Al2 C2 Hg1 [#164] was studied in GGA-PBEsol, where its theoretical band gap equals 0.00 eV.
Within LDA, In3 Lu1 [#221] (remark: doubtful) is found to have a mean Fermi velocity of 7.116 10⁵ m/s.
Within GGA-PBE, rock-salt SrS [Fm-3m] is found to have a shear modulus (Hill average) of 32.37 GPa, a Young's modulus (Hill average) of 79.48 GPa, an elastic constant C11 of 108.1 GPa, an elastic constant C12 of 18.88 GPa and an elastic constant C44 of 26.07 GPa.
Within GGA-PBEsol, LiGaO2 [I41/amd] is found to have a volume of 8.7 Å³ per atom. Measurements on LiGaO2 (Pna21) find a volume of 10.75 Å³/atom (diffraction).
rock-salt NaF was studied in HSE06@PBE, where its theoretical band gap equals 8.51 eV. In the lab, NaF (Fm-3m) shows a band gap of 11.5 eV.
AlB2-type LuB2 [P6/mmm] was studied in GGA-PBEsol, where its resistivity times mean free path, ρλ (in the basal plane) equals 9.442 10⁻¹⁶ Ω m², its resistivity times mean free path, ρλ (along c) equals 11.48 10⁻¹⁶ Ω m², its Poisson's ratio (Hill average) equals 0.128, its longitudinal speed of sound in a polycrystal equals 6.592 km/s, its transverse speed of sound in a polycrystal equals 4.307 km/s and its elastic Debye temperature equals 634.5 K.
Ag2 Cu1 Ti1 [#156] was studied in rev-vdW-DF2, where its volume equals 15.8 Å³ per atom.
zinc-blende CdTe (at a pressure of 2 GPa) was studied in PBE+D3, where its theoretical band gap equals 0.88 eV. Experimentally, CdTe (sphalerite, F-43m) at ambient pressure has a band gap of 1.5 eV (at Γ).